Relaxed structures from a DFT study of Mo on Zr's site in ZrO2 (P21/c)

They can include metastable forms and reference structures, such as a clean host or a free molecule. Learned potentials proposed many of the starting structures, and made any amorphous part.

A periodic cell (MoO96Zr47, charge +2), relaxed in r2SCAN:
144
Lattice="-4.2916 10.4506 -5.2504 -4.2916 -10.4506 -5.2504 -6.8758 0 10.5295" pbc="T T T"
Mo -7.652 0.256 -8.986
O -9.142 1.262 -8.093
O -8.734 -1.304 -7.755
O -6.996 0.81 -7.132
O -6.934 -4.353 -7.043
Zr -10.36 -0.244 -6.75
Zr -8.112 -2.824 -6.328
Zr -8.112 2.417 -6.331
O -6.374 -1.736 -6.072
O -6.373 3.462 -6.068
O -4.537 -3.961 -5.357
O -9.68 1.276 -5.392
O -4.552 1.264 -5.358
O -4.482 -9.194 -5.329
O -4.521 6.536 -5.346
O -9.208 -1.27 -5.117
O -7.342 1.718 -4.452
O -7.358 -3.477 -4.419
O -7.35 6.977 -4.402
Zr -5.651 -7.602 -4.159
Zr -10.782 -2.393 -4.119
Zr -5.625 -2.402 -4.127
Zr -5.63 2.839 -4.125
Zr -5.63 8.066 -4.101
Zr -8.551 -5.001 -3.708
Zr -3.394 -5.013 -3.716
Zr -8.537 0.213 -3.714
Zr -3.395 0.218 -3.714
Zr -8.551 5.448 -3.698
Zr -3.398 5.448 -3.707
O -6.812 -6.088 -3.434
O -11.978 -0.872 -3.406
O -6.801 -0.872 -3.429
O -6.817 4.354 -3.427
O -10.123 -3.879 -2.708
O -4.954 -3.888 -2.721
O -10.115 1.34 -2.733
O -4.962 1.349 -2.723
O -4.967 6.588 -2.709
O -4.511 -6.608 -2.5
O -9.636 -1.342 -2.491
O -4.471 -1.348 -2.488
O -9.646 3.88 -2.482
O -4.484 3.893 -2.495
O -2.634 -4.362 -1.791
O -7.793 -4.35 -1.787
O -12.954 0.887 -1.762
O -7.786 0.875 -1.797
O -2.636 0.879 -1.799
O -7.798 6.099 -1.782
Zr -6.067 -5.439 -1.503
Zr -11.209 -0.209 -1.508
Zr -6.055 -0.22 -1.503
Zr -6.066 5.011 -1.496
Zr -8.968 -2.823 -1.081
Zr -3.807 -2.828 -1.074
Zr -8.968 2.389 -1.088
Zr -3.836 2.401 -1.087
Zr -8.989 7.617 -1.075
O -7.251 -6.955 -0.788
O -2.019 -1.752 -0.784
O -12.4 -1.727 -0.772
O -7.24 -1.737 -0.792
O -7.247 3.484 -0.794
O -2.076 3.474 -0.814
O -7.249 8.714 -0.789
O -5.382 -3.954 -0.094
O -10.572 -3.934 -0.077
O -10.569 1.277 -0.085
O -5.396 1.27 -0.092
O -10.558 6.487 -0.086
O -5.4 6.495 -0.087
O -10.075 -6.48 0.134
O -4.906 -6.497 0.131
O -10.075 -1.26 0.141
O -4.904 -1.27 0.138
O -4.914 3.955 0.134
O -10.075 3.957 0.151
O -8.224 -8.717 0.841
O -8.223 -3.487 0.84
O -8.236 1.743 0.844
O -3.055 1.726 0.822
O -8.228 6.976 0.847
O -13.383 -3.452 0.871
O -13.448 1.608 0.929
Zr -6.493 -7.621 1.119
Zr -11.632 -2.427 1.101
Zr -6.49 -2.392 1.127
Zr -6.494 2.83 1.127
Zr -11.587 2.856 1.153
Zr -9.4 -5.003 1.548
Zr -9.409 0.219 1.547
Zr -4.26 0.22 1.55
Zr -9.398 5.457 1.549
O -7.695 -0.881 1.841
O -2.527 -0.882 1.845
O -13.011 -0.808 1.796
O -7.674 4.36 1.836
O -7.689 -6.117 1.856
O -12.849 4.301 1.864
O -10.979 -3.883 2.539
O -5.843 -3.885 2.54
O -11.027 1.339 2.538
O -5.832 1.34 2.539
O -10.984 6.56 2.544
O -10.614 -1.337 2.745
O -10.506 -6.572 2.759
O -5.357 -1.342 2.772
O -10.495 3.879 2.766
O -5.347 3.881 2.761
O -10.514 9.108 2.817
O -3.47 0.899 3.446
O -8.669 -4.368 3.483
O -8.689 0.858 3.473
O -8.654 6.109 3.478
Zr -6.914 5.006 3.748
Zr -6.936 -5.453 3.76
Zr -12.08 -5.434 3.757
Zr -12.073 -0.208 3.798
Zr -6.935 -0.219 3.759
Zr -12.068 5.019 3.769
Zr -9.863 -8.031 4.132
Zr -9.846 -2.834 4.181
Zr -9.838 2.397 4.186
Zr -4.686 2.393 4.172
Zr -9.817 7.609 4.177
O -8.131 -6.996 4.52
O -8.125 -1.744 4.466
O -8.111 3.485 4.453
O -6.267 1.27 5.164
O -10.922 -6.505 5.399
O -10.929 -1.267 5.401
O -5.796 -1.27 5.408
O -10.943 3.972 5.4
O -10.857 9.335 5.539
O -9.09 -3.499 6.101
O -9.102 1.75 6.1
Zr -7.361 -2.401 6.39
Zr -7.364 2.837 6.366
Zr -5.119 0.219 6.805
O -8.536 -0.869 7.098
O -8.536 4.371 7.083
O -6.705 1.353 7.794
Zr -7.8 -0.198 9.003

A periodic cell (MoO96Zr47, atomic moments summing to 1.8 μB), relaxed in r2SCAN:
144
Lattice="-4.2916 10.4506 -5.2504 -4.2916 -10.4506 -5.2504 -6.8758 0 10.5295" pbc="T T T"
Mo -7.701 0.225 -8.938
O -8.746 -1.323 -7.774
O -6.926 -4.354 -7.053
O -6.941 0.883 -7.134
Zr -10.343 -0.217 -6.771
Zr -8.115 2.402 -6.355
Zr -8.105 -2.826 -6.349
O -6.381 -1.725 -6.069
O -6.375 3.479 -6.072
O -4.535 -3.958 -5.366
O -9.685 1.274 -5.361
O -4.541 1.264 -5.375
O -4.531 6.5 -5.365
O -4.516 -9.214 -5.301
O -9.203 -1.268 -5.134
O -7.342 1.719 -4.458
O -7.355 -3.48 -4.429
O -7.349 6.97 -4.425
Zr -5.619 -7.624 -4.138
Zr -10.781 -2.394 -4.139
Zr -5.623 -2.39 -4.145
Zr -5.623 2.829 -4.148
Zr -5.606 8.08 -4.144
Zr -8.539 -5.003 -3.716
Zr -3.389 -5.004 -3.726
Zr -8.542 0.219 -3.72
Zr -3.384 0.216 -3.723
Zr -3.391 5.446 -3.723
Zr -8.536 5.45 -3.718
O -6.807 -6.092 -3.437
O -11.961 -0.869 -3.431
O -6.808 -0.872 -3.434
O -6.808 4.349 -3.437
O -4.964 -9.118 -2.735
O -10.118 -3.879 -2.725
O -4.962 -3.879 -2.733
O -10.113 1.347 -2.729
O -4.958 1.345 -2.736
O -4.96 6.584 -2.731
O -4.485 -6.571 -2.504
O -9.634 -1.342 -2.5
O -4.478 -1.344 -2.503
O -9.637 3.884 -2.496
O -4.481 3.883 -2.504
O -2.636 -4.354 -1.804
O -7.79 -4.35 -1.795
O -12.936 0.872 -1.795
O -7.785 0.879 -1.804
O -2.629 0.869 -1.796
O -7.789 6.095 -1.796
Zr -6.059 -5.439 -1.515
Zr -11.208 -0.217 -1.507
Zr -6.056 -0.218 -1.515
Zr -6.055 5.008 -1.514
Zr -8.977 -2.828 -1.084
Zr -3.813 -2.831 -1.089
Zr -8.973 2.399 -1.087
Zr -3.816 2.392 -1.094
Zr -8.973 7.62 -1.087
O -7.241 -6.963 -0.806
O -12.384 -1.752 -0.805
O -7.242 -1.737 -0.803
O -2.071 -1.742 -0.811
O -7.239 3.488 -0.803
O -2.074 3.469 -0.815
O -7.238 8.706 -0.809
O -10.554 -3.952 -0.092
O -5.391 -3.953 -0.104
O -10.542 1.269 -0.099
O -5.394 1.27 -0.105
O -10.551 6.494 -0.097
O -5.391 6.495 -0.107
O -10.069 -6.491 0.138
O -4.909 -6.492 0.121
O -10.067 -1.265 0.136
O -4.912 -1.266 0.126
O -10.073 3.955 0.134
O -4.909 3.959 0.125
O -8.221 -8.706 0.835
O -13.373 -3.491 0.84
O -8.221 -3.484 0.835
O -13.38 1.716 0.847
O -8.217 1.742 0.832
O -3.068 1.745 0.83
O -8.222 6.966 0.833
Zr -6.487 -7.615 1.114
Zr -11.662 -2.383 1.12
Zr -6.489 -2.393 1.116
Zr -11.663 2.816 1.129
Zr -6.485 2.835 1.116
Zr -9.409 -5.004 1.548
Zr -9.403 0.223 1.54
Zr -4.251 0.222 1.538
Zr -9.409 5.441 1.542
O -7.673 -6.095 1.828
O -12.883 -0.856 1.808
O -7.676 -0.872 1.827
O -2.522 -0.873 1.821
O -12.825 4.36 1.834
O -7.673 4.354 1.826
O -10.982 -3.876 2.535
O -5.825 -3.88 2.525
O -10.98 1.342 2.533
O -5.827 1.346 2.529
O -10.982 6.571 2.533
O -10.496 -6.573 2.769
O -10.535 -1.335 2.756
O -5.347 -1.342 2.755
O -10.5 3.878 2.765
O -5.344 3.884 2.756
O -10.496 9.106 2.762
O -8.657 -4.354 3.47
O -8.655 0.87 3.465
O -3.496 0.875 3.458
O -8.657 6.094 3.464
Zr -6.922 -5.446 3.748
Zr -12.077 -0.211 3.738
Zr -6.921 -0.217 3.748
Zr -6.922 5.01 3.747
Zr -12.067 -5.449 3.756
Zr -12.069 5.009 3.755
Zr -9.83 -8.076 4.197
Zr -9.843 -2.828 4.172
Zr -9.835 2.395 4.175
Zr -4.683 2.397 4.167
Zr -9.835 7.625 4.173
O -8.11 -6.975 4.461
O -8.109 -1.74 4.452
O -8.102 3.483 4.458
O -6.26 1.27 5.164
O -10.928 -6.497 5.401
O -10.928 -1.266 5.391
O -5.777 -1.267 5.384
O -10.929 3.959 5.396
O -10.896 9.201 5.4
O -9.087 -3.479 6.093
O -9.087 1.744 6.098
Zr -7.351 -2.393 6.374
Zr -7.349 2.832 6.384
Zr -5.112 0.221 6.797
O -8.53 -0.873 7.091
O -8.533 4.354 7.087
O -6.695 1.343 7.81
Zr -7.767 -0.221 9.02

A periodic cell (MoO96Zr47, charge -1, atomic moments summing to 1 μB), relaxed in r2SCAN:
144
Lattice="-4.2916 10.4506 -5.2504 -4.2916 -10.4506 -5.2504 -6.8758 0 10.5295" pbc="T T T"
Mo -7.739 0.258 -8.915
O -8.756 -1.358 -7.761
O -6.928 -4.361 -7.053
O -6.979 0.856 -7.105
Zr -10.328 -0.22 -6.774
Zr -8.112 -2.831 -6.353
Zr -8.13 2.391 -6.367
O -6.386 -1.731 -6.064
O -6.374 3.474 -6.079
O -4.536 -3.956 -5.366
O -4.541 1.265 -5.375
O -4.534 6.493 -5.366
O -4.532 -9.192 -5.332
O -9.692 1.268 -5.331
O -9.2 -1.272 -5.122
O -7.354 -3.482 -4.425
O -7.349 1.726 -4.449
O -7.348 6.97 -4.426
Zr -5.626 2.824 -4.153
Zr -5.589 -7.644 -4.132
Zr -10.78 -2.395 -4.137
Zr -5.625 -2.389 -4.146
Zr -5.594 8.093 -4.143
Zr -8.531 -5.007 -3.715
Zr -3.386 -5.002 -3.727
Zr -8.545 0.222 -3.715
Zr -3.385 0.216 -3.725
Zr -3.389 5.443 -3.727
Zr -8.533 5.453 -3.724
O -6.799 -6.098 -3.437
O -11.956 -0.868 -3.431
O -6.808 -0.869 -3.433
O -6.807 4.349 -3.441
O -5.089 -9.094 -2.666
O -10.115 -3.882 -2.724
O -4.962 -3.875 -2.734
O -4.96 1.341 -2.738
O -10.115 1.351 -2.719
O -4.96 6.567 -2.738
O -4.47 -6.552 -2.507
O -9.633 -1.343 -2.495
O -4.479 -1.342 -2.505
O -9.63 3.884 -2.501
O -4.479 3.878 -2.506
O -7.788 -4.352 -1.794
O -2.634 -4.35 -1.803
O -12.931 0.865 -1.802
O -7.784 0.879 -1.799
O -2.633 0.868 -1.8
O -7.788 6.09 -1.797
Zr -6.056 -5.442 -1.52
Zr -11.208 -0.219 -1.501
Zr -6.055 -0.217 -1.515
Zr -6.05 5.005 -1.519
Zr -8.979 -2.831 -1.083
Zr -3.811 -2.828 -1.088
Zr -8.972 2.401 -1.085
Zr -3.808 2.391 -1.091
Zr -8.969 7.618 -1.084
O -7.239 -6.966 -0.807
O -12.378 -1.758 -0.81
O -7.241 -1.74 -0.807
O -2.088 -1.73 -0.81
O -7.235 3.487 -0.806
O -2.075 3.474 -0.815
O -7.244 8.697 -0.799
O -10.547 -3.96 -0.096
O -5.391 -3.954 -0.106
O -10.529 1.268 -0.101
O -5.394 1.271 -0.107
O -10.551 6.496 -0.097
O -5.393 6.49 -0.107
O -10.067 -6.492 0.137
O -4.91 -6.49 0.118
O -10.057 -1.264 0.134
O -4.915 -1.265 0.125
O -10.06 3.964 0.127
O -4.907 3.959 0.126
O -8.223 -8.698 0.839
O -13.382 -3.488 0.845
O -8.22 -3.483 0.834
O -13.353 1.743 0.825
O -8.215 1.744 0.834
O -3.067 1.74 0.829
O -8.223 6.962 0.838
Zr -6.484 -7.614 1.115
Zr -11.669 -2.364 1.129
Zr -6.489 -2.391 1.113
Zr -11.671 2.815 1.115
Zr -6.484 2.836 1.114
Zr -9.412 -5.002 1.548
Zr -9.406 0.224 1.541
Zr -4.247 0.222 1.542
Zr -9.412 5.441 1.547
O -7.668 -6.086 1.82
O -7.673 -0.87 1.823
O -2.533 -0.881 1.824
O -12.843 -0.842 1.807
O -12.815 4.381 1.83
O -7.671 4.355 1.824
O -10.981 -3.873 2.539
O -5.82 -3.878 2.52
O -10.976 1.347 2.54
O -5.834 1.348 2.525
O -10.982 6.577 2.533
O -10.495 -6.57 2.766
O -10.505 -1.335 2.764
O -5.351 -1.348 2.755
O -10.496 3.883 2.77
O -5.341 3.882 2.754
O -10.49 9.109 2.754
O -8.652 -4.349 3.467
O -8.651 0.873 3.464
O -3.524 0.851 3.474
O -8.657 6.091 3.47
Zr -6.913 -5.441 3.741
Zr -12.089 -0.217 3.72
Zr -6.919 -0.217 3.743
Zr -6.921 5.009 3.747
Zr -12.067 -5.453 3.758
Zr -12.069 5.007 3.755
Zr -9.817 -8.078 4.199
Zr -9.842 -2.827 4.173
Zr -9.837 2.395 4.173
Zr -4.68 2.391 4.165
Zr -9.841 7.633 4.179
O -8.094 -6.965 4.44
O -8.105 -1.737 4.451
O -8.1 3.481 4.456
O -6.26 1.268 5.159
O -10.915 -6.49 5.397
O -10.93 -1.268 5.389
O -5.774 -1.266 5.38
O -10.929 3.954 5.395
O -10.906 9.189 5.378
O -9.086 -3.471 6.094
O -9.085 1.743 6.097
Zr -7.349 -2.388 6.373
Zr -7.345 2.83 6.381
Zr -5.108 0.221 6.794
O -8.528 -0.87 7.088
O -8.529 4.351 7.085
O -6.687 1.342 7.797
Zr -7.76 -0.218 9.027

A periodic cell (MoO96Zr47, charge +1, atomic moments summing to 0.9 μB), relaxed in r2SCAN:
144
Lattice="-4.2916 10.4506 -5.2504 -4.2916 -10.4506 -5.2504 -6.8758 0 10.5295" pbc="T T T"
Mo -7.65 0.269 -8.961
O -9.174 1.297 -8.04
O -8.746 -1.313 -7.762
O -6.926 -4.352 -7.051
O -6.958 0.853 -7.14
Zr -10.348 -0.231 -6.767
Zr -8.108 -2.825 -6.344
Zr -8.113 2.412 -6.34
O -6.378 -1.726 -6.065
O -6.373 3.466 -6.072
O -4.537 -3.961 -5.363
O -9.681 1.276 -5.38
O -4.549 1.256 -5.372
O -4.529 6.511 -5.361
O -4.496 -9.209 -5.316
O -9.207 -1.271 -5.127
O -7.341 1.715 -4.459
O -7.356 -3.481 -4.427
O -7.341 6.974 -4.414
Zr -5.634 -7.614 -4.149
Zr -10.781 -2.395 -4.13
Zr -5.624 -2.398 -4.136
Zr -5.624 2.829 -4.14
Zr -5.601 8.082 -4.125
Zr -8.544 -5.005 -3.716
Zr -3.392 -5.01 -3.724
Zr -8.538 0.212 -3.721
Zr -3.387 0.213 -3.719
Zr -3.395 5.445 -3.718
Zr -8.536 5.451 -3.711
O -6.808 -6.093 -3.436
O -11.969 -0.872 -3.42
O -6.804 -0.875 -3.431
O -6.809 4.347 -3.434
O -10.118 -3.881 -2.72
O -4.956 -3.886 -2.729
O -10.113 1.339 -2.733
O -4.957 1.344 -2.732
O -4.962 6.586 -2.724
O -4.498 -6.592 -2.501
O -9.636 -1.342 -2.495
O -4.473 -1.349 -2.495
O -9.643 3.881 -2.49
O -4.482 3.883 -2.502
O -7.792 -4.351 -1.793
O -2.634 -4.363 -1.802
O -12.948 0.88 -1.776
O -7.787 0.875 -1.803
O -2.625 0.871 -1.799
O -7.792 6.097 -1.791
Zr -6.061 -5.438 -1.509
Zr -11.212 -0.215 -1.508
Zr -6.054 -0.222 -1.51
Zr -6.059 5.008 -1.508
Zr -8.974 -2.827 -1.083
Zr -3.802 -2.832 -1.08
Zr -8.971 2.392 -1.09
Zr -3.823 2.392 -1.094
Zr -8.979 7.62 -1.085
O -7.242 -6.96 -0.798
O -12.389 -1.745 -0.793
O -7.241 -1.738 -0.798
O -2.038 -1.747 -0.799
O -7.243 3.484 -0.802
O -2.074 3.47 -0.812
O -7.241 8.713 -0.801
O -5.384 -3.954 -0.099
O -10.562 -3.945 -0.086
O -10.565 1.274 -0.092
O -5.394 1.268 -0.101
O -10.553 6.489 -0.094
O -5.393 6.496 -0.101
O -10.073 -6.489 0.135
O -4.908 -6.496 0.126
O -10.076 -1.265 0.139
O -4.907 -1.27 0.131
O -10.079 3.949 0.146
O -4.912 3.954 0.126
O -8.225 -8.714 0.837
O -13.368 -3.496 0.84
O -8.222 -3.487 0.837
O -8.229 1.741 0.835
O -3.057 1.736 0.825
O -8.225 6.97 0.836
O -13.44 1.669 0.884
Zr -6.492 -7.62 1.117
Zr -11.66 -2.403 1.109
Zr -6.488 -2.396 1.121
Zr -11.618 2.839 1.142
Zr -6.49 2.83 1.119
Zr -9.407 -5.005 1.545
Zr -9.408 0.22 1.54
Zr -4.253 0.22 1.542
Zr -9.4 5.45 1.543
O -7.683 -6.108 1.841
O -12.973 -0.874 1.811
O -7.685 -0.877 1.832
O -2.523 -0.878 1.83
O -12.842 4.316 1.844
O -7.673 4.355 1.828
O -10.984 -3.878 2.531
O -5.832 -3.886 2.531
O -11.009 1.339 2.529
O -5.828 1.341 2.532
O -10.983 6.562 2.537
O -10.578 -1.335 2.749
O -10.5 -6.574 2.764
O -5.351 -1.34 2.76
O -10.499 3.873 2.758
O -5.346 3.881 2.756
O -10.504 9.105 2.785
O -3.48 0.89 3.448
O -8.664 -4.364 3.473
O -8.673 0.86 3.466
O -8.654 6.1 3.464
Zr -6.919 5.007 3.746
Zr -6.931 -5.452 3.752
Zr -12.074 -5.441 3.754
Zr -12.075 -0.218 3.766
Zr -6.928 -0.22 3.752
Zr -12.07 5.008 3.759
Zr -9.853 -8.054 4.154
Zr -9.845 -2.834 4.174
Zr -9.84 2.39 4.177
Zr -4.683 2.395 4.168
Zr -9.828 7.618 4.177
O -8.122 -6.992 4.492
O -8.118 -1.744 4.458
O -8.11 3.481 4.454
O -6.262 1.268 5.162
O -10.925 -6.504 5.396
O -10.929 -1.269 5.393
O -5.786 -1.271 5.394
O -10.935 3.961 5.395
O -10.845 9.246 5.464
O -9.088 -3.495 6.094
O -9.093 1.742 6.094
Zr -7.358 -2.399 6.381
Zr -7.358 2.834 6.373
Zr -5.117 0.217 6.801
O -8.532 -0.874 7.098
O -8.538 4.355 7.088
O -6.699 1.349 7.8
Zr -7.773 -0.216 9.018

A periodic cell (MoO96Zr47, charge -4), relaxed in r2SCAN with forces of up to 0.10 eV/Å left:
144
Lattice="-4.2916 10.4506 -5.2504 -4.2916 -10.4506 -5.2504 -6.8758 0 10.5295" pbc="T T T"
Mo -7.638 0.358 -8.361
O -8.681 -1.448 -7.77
O -6.356 1.607 -7.274
O -6.916 -4.355 -7.065
Zr -10.19 -0.185 -6.805
Zr -8.068 2.311 -6.458
Zr -8.112 -2.863 -6.331
O -6.387 -1.773 -6.026
O -6.458 3.717 -5.896
O -4.693 -9.056 -5.533
O -4.538 -3.955 -5.361
O -4.532 6.484 -5.354
O -9.728 1.271 -5.266
O -4.483 1.289 -5.339
O -9.17 -1.303 -5.1
O -7.272 1.63 -4.535
O -7.344 -3.525 -4.408
O -7.332 6.931 -4.431
Zr -5.56 -7.652 -4.17
Zr -5.627 2.837 -4.169
Zr -5.569 8.096 -4.159
Zr -10.773 -2.397 -4.148
Zr -5.624 -2.383 -4.144
Zr -8.521 -5.033 -3.695
Zr -3.396 -4.991 -3.728
Zr -8.539 0.227 -3.743
Zr -3.398 0.214 -3.737
Zr -8.532 5.433 -3.717
Zr -3.387 5.444 -3.721
O -6.814 -6.129 -3.41
O -11.946 -0.878 -3.434
O -6.824 -0.895 -3.409
O -6.868 4.266 -3.339
O -5.267 -8.986 -2.651
O -10.112 -3.895 -2.716
O -4.97 -3.873 -2.73
O -10.116 1.342 -2.697
O -4.982 1.334 -2.733
O -4.98 6.531 -2.732
O -4.44 -6.512 -2.532
O -9.63 -1.354 -2.489
O -4.491 -1.337 -2.49
O -9.651 3.873 -2.465
O -4.49 3.869 -2.501
O -2.606 -4.267 -1.852
O -7.782 -4.367 -1.778
O -12.926 0.851 -1.815
O -7.779 0.905 -1.822
O -2.658 0.87 -1.823
O -7.782 6.082 -1.787
Zr -6.031 -5.48 -1.519
Zr -11.205 -0.23 -1.499
Zr -6.062 -0.214 -1.51
Zr -6.058 4.98 -1.5
Zr -8.975 -2.845 -1.079
Zr -3.815 -2.825 -1.085
Zr -9.005 2.388 -1.053
Zr -3.815 2.378 -1.092
Zr -8.929 7.614 -1.072
O -7.255 -6.96 -0.789
O -12.371 -1.771 -0.82
O -7.247 -1.739 -0.792
O -2.144 -1.69 -0.787
O -7.269 3.491 -0.756
O -2.141 3.545 -0.808
O -7.207 8.678 -0.797
O -10.542 -3.966 -0.087
O -5.394 -3.954 -0.109
O -10.556 1.244 -0.088
O -5.407 1.266 -0.104
O -10.541 6.477 -0.087
O -5.392 6.466 -0.088
O -10.062 -6.494 0.14
O -4.948 -6.478 0.141
O -10.049 -1.284 0.131
O -4.917 -1.265 0.143
O -4.926 3.941 0.137
O -10.101 3.923 0.178
O -8.224 -8.696 0.845
O -8.213 -3.494 0.844
O -13.467 1.71 0.791
O -8.202 1.703 0.828
O -3.082 1.735 0.809
O -13.382 -3.481 0.852
O -8.218 6.939 0.853
Zr -6.467 -7.626 1.118
Zr -6.469 -2.412 1.124
Zr -6.49 2.817 1.127
Zr -11.668 -2.343 1.152
Zr -11.778 2.744 1.19
Zr -9.41 -5.008 1.561
Zr -9.395 0.188 1.554
Zr -4.206 0.215 1.558
Zr -9.437 5.416 1.567
O -7.646 -0.897 1.836
O -2.484 -0.881 1.829
O -12.804 -0.832 1.782
O -7.69 4.331 1.847
O -7.684 -6.1 1.851
O -12.838 4.368 1.859
O -10.986 -3.874 2.545
O -5.814 -3.901 2.527
O -10.841 1.339 2.51
O -5.819 1.327 2.515
O -10.974 6.591 2.539
O -10.477 9.115 2.742
O -10.504 -6.58 2.759
O -5.324 -1.373 2.757
O -10.479 -1.332 2.767
O -10.529 3.878 2.811
O -5.353 3.865 2.764
O -8.663 -4.35 3.481
O -3.525 0.826 3.484
O -8.588 0.87 3.47
O -8.668 6.079 3.485
Zr -6.891 -0.235 3.743
Zr -12.251 -0.144 3.666
Zr -12.061 -5.457 3.759
Zr -6.944 -5.471 3.781
Zr -12.088 5.008 3.783
Zr -6.929 5.009 3.758
Zr -9.855 -8.123 4.193
Zr -9.866 -2.795 4.174
Zr -9.825 2.363 4.174
Zr -4.655 2.365 4.158
Zr -9.855 7.66 4.193
O -8.119 -6.988 4.483
O -8.092 -1.745 4.451
O -8.092 3.476 4.464
O -6.236 1.259 5.14
O -10.972 9.163 5.327
O -10.909 -6.466 5.37
O -10.926 -1.284 5.423
O -5.763 -1.282 5.38
O -10.897 3.947 5.418
O -9.075 -3.477 6.076
O -9.038 1.712 6.092
Zr -7.351 -2.392 6.378
Zr -7.332 2.824 6.376
Zr -5.095 0.212 6.779
O -8.534 -0.885 7.093
O -8.531 4.341 7.086
O -6.659 1.318 7.738
Zr -7.763 -0.206 9.032

A periodic cell (MoO96Zr47, charge -3, atomic moments summing to 1 μB), relaxed in r2SCAN:
144
Lattice="-4.2916 10.4506 -5.2504 -4.2916 -10.4506 -5.2504 -6.8758 0 10.5295" pbc="T T T"
Mo -7.543 0.249 -8.473
O -8.742 -1.404 -7.754
O -6.436 1.595 -7.307
O -6.911 -4.345 -7.068
Zr -10.247 -0.19 -6.773
Zr -8.074 2.33 -6.408
Zr -8.104 -2.855 -6.335
O -6.389 -1.749 -6.042
O -6.456 3.699 -5.91
O -4.694 -9.036 -5.54
O -4.537 -3.95 -5.367
O -4.5 1.296 -5.355
O -4.527 6.499 -5.357
O -9.731 1.279 -5.303
O -9.188 -1.288 -5.115
O -7.294 1.658 -4.525
O -7.347 -3.507 -4.419
O -7.331 6.94 -4.435
Zr -5.582 -7.642 -4.175
Zr -5.617 -2.377 -4.153
Zr -5.615 2.847 -4.166
Zr -5.577 8.106 -4.159
Zr -10.774 -2.399 -4.143
Zr -8.523 -5.025 -3.706
Zr -3.395 -4.992 -3.73
Zr -8.538 0.224 -3.741
Zr -3.397 0.215 -3.744
Zr -8.527 5.44 -3.716
Zr -3.38 5.456 -3.727
O -6.813 -6.118 -3.421
O -11.942 -0.872 -3.442
O -6.822 -0.887 -3.42
O -6.858 4.282 -3.348
O -5.089 -9.06 -2.75
O -10.11 -3.891 -2.722
O -4.968 -3.875 -2.736
O -10.109 1.343 -2.713
O -4.98 1.341 -2.74
O -4.969 6.553 -2.734
O -4.459 -6.545 -2.523
O -9.624 -1.351 -2.5
O -4.49 -1.337 -2.498
O -9.647 3.878 -2.467
O -4.485 3.879 -2.508
O -7.776 -4.361 -1.79
O -2.611 -4.277 -1.848
O -12.922 0.857 -1.821
O -7.779 0.902 -1.823
O -2.662 0.868 -1.821
O -7.777 6.098 -1.791
Zr -6.031 -5.466 -1.521
Zr -11.203 -0.228 -1.507
Zr -6.059 -0.212 -1.516
Zr -6.056 4.989 -1.505
Zr -8.964 -2.841 -1.089
Zr -3.81 -2.822 -1.089
Zr -8.997 2.391 -1.059
Zr -3.816 2.385 -1.101
Zr -8.944 7.614 -1.076
O -7.244 -6.953 -0.794
O -12.352 -1.783 -0.838
O -7.237 -1.74 -0.801
O -2.121 -1.696 -0.793
O -7.265 3.497 -0.764
O -2.14 3.545 -0.817
O -7.215 8.702 -0.802
O -10.53 -3.971 -0.095
O -5.388 -3.955 -0.109
O -10.551 1.245 -0.096
O -5.404 1.269 -0.109
O -10.54 6.479 -0.088
O -5.389 6.479 -0.095
O -10.058 -6.496 0.136
O -4.926 -6.488 0.138
O -10.033 -1.284 0.119
O -4.912 -1.264 0.136
O -4.925 3.95 0.13
O -10.101 3.926 0.175
O -8.216 -8.697 0.834
O -13.367 -3.475 0.849
O -8.209 -3.493 0.839
O -13.446 1.67 0.78
O -8.199 1.71 0.826
O -3.084 1.75 0.815
O -8.216 6.946 0.846
Zr -6.468 -7.619 1.12
Zr -11.616 -2.387 1.127
Zr -6.469 -2.407 1.121
Zr -6.488 2.823 1.122
Zr -11.765 2.755 1.18
Zr -9.39 0.191 1.546
Zr -4.216 0.218 1.545
Zr -9.398 -5.014 1.558
Zr -9.434 5.422 1.564
O -12.748 -0.871 1.744
O -7.639 -0.888 1.83
O -2.503 -0.878 1.833
O -7.687 4.337 1.84
O -7.678 -6.105 1.852
O -12.845 4.361 1.86
O -10.974 -3.885 2.54
O -5.813 -3.893 2.528
O -10.86 1.335 2.503
O -5.805 1.333 2.518
O -10.974 6.591 2.54
O -10.501 -6.582 2.757
O -5.32 -1.361 2.759
O -10.455 -1.339 2.757
O -10.531 3.875 2.802
O -5.349 3.873 2.758
O -10.482 9.119 2.754
O -8.655 -4.351 3.478
O -8.595 0.873 3.465
O -3.485 0.861 3.467
O -8.668 6.08 3.482
Zr -12.229 -0.142 3.64
Zr -6.895 -0.23 3.743
Zr -6.93 5.007 3.75
Zr -12.059 -5.453 3.756
Zr -6.941 -5.47 3.783
Zr -12.084 5.015 3.779
Zr -9.86 -8.123 4.186
Zr -9.856 -2.796 4.172
Zr -9.828 2.366 4.168
Zr -4.658 2.381 4.158
Zr -9.844 7.665 4.194
O -8.126 -6.983 4.49
O -8.087 -1.745 4.453
O -8.092 3.475 4.458
O -6.233 1.262 5.137
O -10.919 -6.467 5.377
O -10.923 -1.28 5.413
O -5.763 -1.28 5.383
O -10.9 3.958 5.411
O -10.947 9.197 5.37
O -9.075 -3.48 6.08
O -9.049 1.722 6.091
Zr -7.353 -2.387 6.383
Zr -7.335 2.827 6.372
Zr -5.094 0.217 6.777
O -8.532 -0.877 7.091
O -8.526 4.351 7.078
O -6.66 1.322 7.735
Zr -7.762 -0.194 9.036
